Computed values

hexagonal cadmium telluride(112̄0) slab, 11.5 Å thick film by PBE+D3(BJ) (remark: doubtful: it includes the strain energy of another functional's geometry) → surface energy 0.35 J/m²
C54-titanium disilicide(010) slab, 10.3 Å thick film by GGA-PBEsol → work function 4.67 eV [measured: TiSi2 (Fddd): work function = 3.95 eV]
rhombohedral Hf₂Ti₆C₅ [R3̄m] by GGA-PBEsol → volume 12.7 Å³ per atom
triclinic HfTiSi₂O₈ [P1] by GGA-PBE → calculated band gap 4.21 eV
In4GaAs2Sb3 [R3m] by PET-OMat-S (machine-learned potential) → energy of formation -0.12 eV per atom
trigonal CdHgCa₂S₄ [P3m1], As(S) defect (next to 1 Ca and 3 Cd), site fraction 1/16 by GGA-PBE → lattice constant a 4.392 Å, lattice constant c 13.97 Å, mean distance from the doped site to its 4 nearest neighbours 2.754 Å, change in volume per atom 1.030 %
monoclinic Al₆P₃As₂Sb [C2] by GGA-PBE → mean electron mass 0.29 electron masses
monoclinic Ta₃Nb₃As₅P [Cm] by PET-OMat-S (machine-learned potential) → energy of formation -0.65 eV per atom
RuCuBC [Amm2], (010) surface, 3.5 Å film by GGA-PBEsol → surface energy 1.96 J/m²
orthorhombic scandium niobate (ScNbO₄) [Pmn2₁], (100) surface plane, 5.1 Å thick film by GGA-PBEsol → mean distance to the nearest neighbour 1.912 Å, distance between the film's outermost nuclei 5.709 Å, shortest distance between two atoms 1.726 Å
tetragonal ordered Ga₀.₂Al₀.₈As [I4̄] by SCAN → calculated widest gap near the Fermi level 1.743 eV, calculated gap between filled and empty levels 1.743 eV
orthorhombic tin monosulfide (SnS) [Pnma] by GGA-PBEsol → lattice constant a 11.11 Å, lattice constant b 3.979 Å, lattice constant c 4.229 Å, density 5.360 g/cm³, mean distance to the nearest neighbour 2.625 Å, shortest distance between two atoms 2.625 Å [measured: a = 11.32, b = 4.05, c = 4.242 Å (diffraction, on the paper's own axes), density = 5.197 g/cm³ (herzenbergite, calculated from cell, X-ray)]
monoclinic ScLuO₃ [C2/m] by GGA-PBE → volume 12.3 Å³ per atom
hexagonal CoCu(112̄0) slab [P6̄m2], 3.7 Å thick film by GGA-PBEsol → mean distance to the nearest neighbour 2.313 Å, distance between the film's outermost nuclei 2.422 Å, shortest distance between two atoms 2.129 Å
wurtzite InP [P63mc], (10-10) surface, 7.1 Å film by HSE06@PBE → ionization potential 5.52 eV [measured: InP (F-43m): ionisation energy = 5.7 eV (sum of gap and electron affinity)]
3R-tantalum diselenide, atomically thin sheet, N = 4 layers by PBE+D3(BJ) → mean distance to the nearest neighbour 2.597 Å, height between the outermost atoms 22.23 Å, mean spacing of the layers 6.287 Å
trigonal GaAlAsSb [P3m1], O(As) defect (next to 4 Al), with 25% oxygen by GGA-PBE (remark: doubtful) → net spin moment of the cell 0.325 μB, largest spin moment on one atom 0.041 μB
trigonal Mg₂CdZnO₄(112̄0) slab [P3m1], 5.0 Å thick film by GGA-PBE → calculated band gap 1.76 eV
trigonal YSc₃In₄Al₄N₁₂ [P3m1] by GGA-PBEsol → bulk modulus 206 GPa
orthorhombic Cs₄Ag₃AuO₄ [Fmm2] by GGA-PBEsol (remark: doubtful) → hole mass (harmonic mean over directions) 2.712 m_e
rhombohedral aluminum selenide (Al₂Se₃) [R3], neutral V(Al) defect (3-fold site), Al-rich case, periodic cell with 30 atoms by LDA (remark: doubtful: it includes the strain energy of another functional's geometry) → defect formation energy 2.22 eV
tetragonal HfTiZr₂O₈ [P4̄2m], neutral V(Zr) defect, calculated in a cell of 24 atoms by GGA-PBE → calculated widest gap near the Fermi level 3.482 eV, calculated gap between filled and empty levels 0.000 eV
SiO2 [Pna21], (010) surface, 10.7 Å film by LDA → electron affinity 4.08 eV [measured: SiO2 (amorphous): electron affinity = 0.9 eV (298 K)]
orthorhombic molybdenum tetraboride (MoB₄) [Immm] by r²SCAN → lowest optical phonon at the zone centre (negative if imaginary) 304.9 cm⁻¹
pyrite-type platinum diphosphide by HSE → calculated widest gap near the Fermi level 1.841 eV, calculated gap between filled and empty levels 1.841 eV
rhombohedral InGa₂Al₂As₅(112̄0) slab [R3m], 6.1 Å thick film by GGA-PBEsol → electron affinity 4.91 eV
rhombohedral BaPtZnGa(112̄0) slab [R3m], 4.4 Å thick film by GGA-PBEsol → density of states within about 0.2 eV of the Fermi level 0.727 states/eV per atom
2H-WSSe, atomically thin sheet, N = 2 layers by LDA (VWN) → hole mass (harmonic mean over directions) 1.055 m_e
trigonal Ga₂AlSb₃(112̄0) slab [P3m1], 4.4 Å thick film by GGA-PBE → mean distance to the nearest neighbour 2.645 Å, distance between the film's outermost nuclei 2.798 Å, shortest distance between two atoms 2.642 Å
trigonal Pt₃S₂Se₄ [P3m1], neutral V(S) defect (site 2 of 2), calculated in a cell of 36 atoms by PBE+D3(BJ) → mean outward shift of the defect site's first shell of neighbours 0.032 Å, largest shift of a host atom 0.122 Å
tetragonal WMoGeSi₃ [P4mm], neutral Si(Ge) defect, calculated in a cell of 24 atoms by BLYP → density of states within about 0.4 eV of the Fermi level 0.136 states/eV per atom
trigonal Hf₂CrN₃(101̄0) slab [P3̄m1], 5.5 Å thick film by GGA-PBE → mean distance to the nearest neighbour 2.014 Å, distance between the film's outermost nuclei 4.217 Å, shortest distance between two atoms 1.843 Å